DFT results

| formula | space group | system | theory | remark | formation energy from the elements [eV/atom] | observed |
|---|---|---|---|---|---|---|
| intermetallic MgZnLa$_{2}$Sn$_{2}$ | Immm, no. 71 | - | SOGGA | - | -0.6 | - |
| sodium vanadium fluoride NaVF$_{3}$ | Imma, no. 74 | - | r2SCAN | - | -3.0 | - |
| Ba1 O6 Sb1 Sc1 Sr1 | R3, no. 146 | - | r2SCAN | - | -3.0 | - |
| intermetallic Ta$_{2}$Rh$_{2}$GaAl | P$\bar{6}$m2, no. 187 | - | rev-vdW-DF2 | - | -0.5 | - |
| intermetallic BaCu$_{2}$Al | R$\bar{3}$m, no. 166 | - | HSE06 | - | -0.2 | - |
| lithium scandium arsenide Li$_{3}$ScAs$_{2}$ | P$\bar{3}$m1, no. 164 | - | r2SCAN+SOC | - | -1.1 | - |
| strontium magnesium phosphide Sr$_{3}$Mg$_{2}$P$_{4}$ | C2/m, no. 12 | - | r2SCAN | - | -1.1 | - |
| intermetallic Rh$_{3}$Co$_{2}$ | Cmmm, no. 65 | - | r2SCAN | doubtful | 0.0 | - |
| Na2UO4 | Cmmm | - | r2SCAN | - | -2.8 | Na2UO4 (β): formation enthalpy = -450.2 kcal/mol (298 K) |
| S1 Se1 Sn4 Te2 | Cmmm, no. 65 | - | revTPSS | - | -0.3 | - |
| Sr2HfPtO6 | Fm-3m | - | PBEsol | - | -2.5 | - |
| ordered Ta$_{0.25}$Nb$_{0.75}$As | Cm, no. 8 | - | WC | doubtful: it includes the strain energy of another functional's geometry | -0.7 | - |
| intermetallic La$_{2}$Pt$_{3}$Zn$_{3}$ | Amm2, no. 38 | - | r2SCAN | - | -0.7 | - |
| C$_{6}$H$_{4}$BClF$_{3}$PO$_{2}$ | C2/c, no. 15 | - | r2SCAN+D3(BJ)-ATM | - | -0.8 | - |
| Ba2 F2 O2 Pd1 | I4/mmm, no. 139 | - | HSE06 | doubtful: it includes the strain energy of another functional's geometry | -2.7 | - |
| Ca4Ir2Rh2AlGa | C2 | - | optPBE-vdW | doubtful: it includes the strain energy of another functional's geometry | -0.7 | - |
| Ta2Ni2GeSi | Pmc21 | - | r2SCAN | - | -0.6 | - |
| intermetallic Ti$_{3}$Cu$_{4}$ | I4/mmm, no. 139 | - | SCAN | doubtful: it includes the strain energy of another functional's geometry | -0.2 | formation enthalpy = -68 kJ/mol (calorimetry) |
| La6InSn2 | P-62m | - | r2SCAN+SOC | - | -0.6 | - |
| strontium indium tin oxide SrIn$_{2}$SnO$_{6}$ | R$\bar{3}$, no. 148 | - | PBEsol | - | -2.0 | - |
| Bi2PbO5 | Cmc21 | - | PBEsol | - | -1.1 | - |
| intermetallic Sr$_{2}$Au$_{2}$Bi | Immm, no. 71 | - | HSE06 | - | -0.8 | - |
| rubidium lithium nickel fluoride Rb$_{2}$LiNiF$_{6}$ | Fm$\bar{3}$m, no. 225 | ferromagnetic | AM05 | doubtful: it includes the strain energy of another functional's geometry | -2.5 | - |
| intermetallic SrCoHgGa$_{2}$ | P4/mmm, no. 123 | - | r2SCAN | - | -0.3 | - |
| scandium titanium tantalum oxide ScTiTaO$_{6}$ | P$\bar{3}$1c, no. 163 | - | SevenNet-0 (machine-learned potential) | - | -3.1 | - |
| ScInS2 | R-3m | - | HSE06 | doubtful: it includes the strain energy of another functional's geometry | -1.4 | - |
| Cl3RbSr | #127 | - | HSE06 | - | -2.4 | - |
| stannite silver zinc tin sulfide | - | - | LDA | - | -0.4 | - |
| Cd2Pb3S3Se2 | R-3m | - | MS2 | doubtful: it includes the strain energy of another functional's geometry | -0.5 | - |
| zirconium ruthenium aluminum carbide Zr$_{4}$RuAlC$_{2}$ | P$\bar{6}$m2, no. 187 | - | r2SCAN | - | -0.7 | - |
| intermetallic Ru$_{2}$NiSn$_{3}$ | Cmmm, no. 65 | - | LDA | - | -0.2 | - |
| chromium molybdenum germanide Cr$_{3}$Mo$_{3}$Ge$_{2}$ | R32, no. 155 | - | MS-B86bl | - | -0.1 | - |